First-principles data

| compound | symmetry | case | experiment | method | remark | result |
|---|---|---|---|---|---|---|
| intermetallic IrAl$_3$ | C2/m | (010) face, 8.7 Å film | - | LDA | doubtful: it includes the strain energy of another functional's geometry | surface energy γ 1.9 J/m² |
| Cs$_3$RbWSeO$_6$ | P3 | - | - | PBE | - | calculated band gap 2.3 eV |
| Sn$_2$Si$_5$Ge$_7$ | Imm2 | neutral silicon-on-tin antisite defect, 28-atom cell | - | PBEsol | - | mean outward displacement of first-shell atoms from the defect site -0.169 angstrom; maximum host-atom displacement 0.190 angstrom |
| MnAl2O4 spinel | Fd-3m | - | ordered moment 3.58 μB (spinel, for Mn, 4.2 K, tetrahedral site, inversion 0.042, not corrected for inversion, neutron diffraction) | PBE | - | maximum site-projected spin moment 3.865 μB |
| ordered Hf$_{0.5}$Zr$_{0.5}$N | R$\bar{3}$m | (10$\bar{1}$0) face, 5.5 Å film | - | PBE | - | electronic DOS in a window of about ±0.2 eV centered on the Fermi energy 0.419 states/eV per atom |
| ordered Ba$_{0.5}$Sr$_{0.5}$F$_2$ | Pmn2$_1$ | (100) face, 4.0 Å film | - | HSE06@PBE | - | calculated band gap 8.4 eV |
| SnGeO4 | P21/c | (010) surface, 7.0 Å film | - | PET-MAD-S 1.6 (machine-learned potential) | - | surface energy γ 1.2 J/m² |
| SnSe2 | - | Bi substituting for Sn in a sheet, 8.33% Bi | - | PBE | - | distance between the outermost atomic planes 3.264 angstrom; mean distance between the dopant and its 6 nearest neighbours 2.878 angstrom; per-atom area change ΔA/A$_0$ 0.816 % |
| MnB$_2$ (manganese diboride) | P6/mmm | - | ordered moment 2.6 μB (for Mn, 77 K) | PBEsol | not the ground state | electronic DOS in a window of about ±0.4 eV centered on the Fermi energy 0.369 states/eV per atom; electron spin polarization in an energy window around E$_F$ 2.08 %; maximum site-projected spin moment 1.899 μB |
| scandium titanium nitride ScTiN$_2$ | P4/mmm | - | - | optB88-vdW | - | electronic DOS in a window of about ±0.4 eV centered on the Fermi energy 0.304 states/eV per atom |
| NbPBr | P-6m2 | neutral Nb vacancy (next to 6 Br), under -0.75% of biaxial strain in the (0001) plane, 24-atom cell, from the pure elements | - | PET-OMAD-S (machine-learned potential) | doubtful: it includes the strain energy of another functional's geometry | energy of formation 0.1 eV |
| BaZrO$_3$ (BZO) | P4/mmm | chlorine-for-oxygen substitution (site 1 of 2), under +1.5% of biaxial strain in the (001) plane, 5.56% Cl | - | PBE | - | lattice parameter along the a axis 4.300 angstrom; cell parameter along the c axis 4.241 angstrom; mean distance between the dopant and its 2 nearest neighbours 2.438 angstrom; per-atom volume change ΔV/V$_0$ 0.910 % |
| alpha-V2O5 | Pmmn | (010) surface, 11.6 Å film | - | SevenNet-0+D3(BJ) (machine-learned potential) | - | surface energy γ 0.7 J/m² |
| ordered Ga$_{0.75}$Al$_{0.25}$As | R3m | neutral gallium self-interstitial, 32-atom cell, from the pure elements | - | PBEsol | - | energy of formation 2.5 eV |
| β-NiGa | - | copper-for-nickel substitution, 1 in 16 | - | MACE-MPA-0 (machine-learned potential) | - | substitution energy 0.8 eV |
| alpha-cristobalite silicon dioxide | P4$_3$2$_1$2 | (001) face, 8.8 Å film | bulk SiO2 (P42/mnm): optical gap 8.75 eV (single crystal, 290 K, optical absorption threshold) | HSE06@PBE | - | calculated E$_g$ (direct) 5.508 eV |